Calculated properties

Compound	Space group	Case	Method	Volume [Å³/atom]	lab value
cubic SnO	Fm-3m, No. 225	-	rSCAN	16	SnO (P4/nmm): volume = 17.48 Å³/atom (diffraction)
zinc-blende CdO	-	biaxial ε_∥ = +1.5%, (001) plane	PBEsol	16	unstrained CdO (Fm-3m): volume = 12.95 Å³/atom (diffraction)
tetragonal MgZnSe₂	P-4m2, No. 115	-	MACE-MPA-0+D3(BJ) (machine-learned potential)	24	-
zinc-blende GaSb	F-43m	-	RPBE	31	-
B1 LaAs	-	biaxial ε_∥ = -1%, (110) plane	PBE	29	unstrained LaAs (Fm-3m): volume = 29.09 Å³/atom (diffraction)
trigonal HfSiC₂	P3m1, No. 156	-	PBE	13	-
beta-Ge₃N₄	-	-	WC	13	-
monoclinic HfSi₃O₈	C2, No. 5	-	MACE-MPA-0+D3(BJ) (machine-learned potential)	17	-
orthorhombic Ca₂RuO₄	Cmce, No. 64	uniaxially strained by +0.75% along [010]	SevenNet-0 (machine-learned potential)	13	unstrained Ca2RuO4 (Pbca): volume = 12.69 Å³/atom (diffraction)
HfTiN	Cmmm	-	PBE	14	-
orthorhombic GaAlN₂	Pmn2₁, No. 31	-	SevenNet-l3i5+D3(BJ) (machine-learned potential)	11	-
hexagonal close-packed Y	-	-	PBE	33	volume = 33.01 Å³/atom (diffraction)
tetragonal CoNiAl	I4mm, No. 107	-	PBEsol	11	-
monoclinic CoNiAl₂	P2₁, No. 4	-	PET-OMat-S (machine-learned potential)	12	-
GeSi3O8	P2/m	-2% biaxial strain in the (010) plane	CHGNet 0.3.0 (machine-learned potential)	8	-
PdNi3	Cmmm	-1% uniaxial strain along [001]	PBE	12	-